| Formula | Symmetry | Case | Functional | Total magnetic moment per atom [μ_B/atom] | expt. |
|---|---|---|---|---|---|
| MoVS4 | P-6m2 | - | HSE | 0.17 | - |
| orthorhombic Fe-Co compound Fe3Co | Cmmm, No. 65 | +1.5% uniaxial deformation along [010] | GGA-PBE | 2.32 | unstrained Fe3Co (phase not stated): saturation moment per atom = 2.5 μB (approximate peak value of Fe-Co alloys near this composition) |
| cubic PbNdZnTaO6 | F-43m, No. 216 | at 10 GPa | GGA-PBE | 0.30 | - |
| rhombohedral rhenium manganese aluminum oxide (ReMn2AlO6) | R3, No. 146 | - | PBE+U | 0.80 | - |
| tetragonal strontium titanium zirconium oxide (SrTi2ZrO6) | P4/mmm, No. 123 | at 16 GPa | GGA-PBEsol | 0.00 | - |
| trigonal manganese cadmium sulfide (MnCd4S5) | P3m1, No. 156 | - | GGA-PBEsol | 0.50 | - |
| NaFeO2 | C2/m | - | HSE | 0.00 | NaFeO2 (R-3m): saturation moment per atom = 1.25 μB (in a saturating field, pulsed-field magnetization to 25 T) |
| monoclinic Pt-Ni compound PtNi5 | P2/m, No. 10 | +2.25% uniaxial deformation along [010] | optB88-vdW | 0.59 | - |